WSnLi2S6 (R3)
functional: GGA-PBE
electron effective mass: 0.32 m₀

Al2Ru (I4/mmm)
functional: r2SCAN+rVV10
volume: 13.6 Å3/atom

GaAgOS (P3m1)
functional: GGA-PBEsol
lattice constant a: 3.350 angstrom
c-axis lattice parameter: 6.692 angstrom
D_calc: 5.761 g/cc
mean distance to the closest neighbouring atom: 2.147 angstrom

Nb (Im-3m)
functional: GFN1-xTB (tight binding)
volume: 19.1 Å3/atom
lab value: volume 18.56 Å³/atom (diffraction)

ordered ZnSn0.5Ge0.5N2 (Pc), at 7.5 GPa
functional: HSE06@PBE
theoretical VBM–CBM gap: 2.21 eV

Cr7W6 (R-3m), -1.5% biaxial strain in the (0001) plane
functional: PET-OMat-S (machine-learned potential)
strain energy: 7.393 meV atom⁻¹
avg. in-plane stress (+ = tension): -5.748 GPa

ordered Ga0.5Al0.5 (Cm), +2.25% shear strain between [001] and [010]
functional: r²SCAN
mean density of states in a window of roughly ±0.2 eV centred on EF: 0.362 states/eV per atom

ordered In0.5Al0.5P (P3m1)
functional: GGA-PBEsol
electron effective mass: 0.36 m₀